{"compound": "chalcopyrite AgGaS2", "space_group": "I-42d", "method": "DFT-HSE06", "volume [Å³/atom]": 21.8, "experimental value": "volume 21.15 Å³/atom (diffraction)"}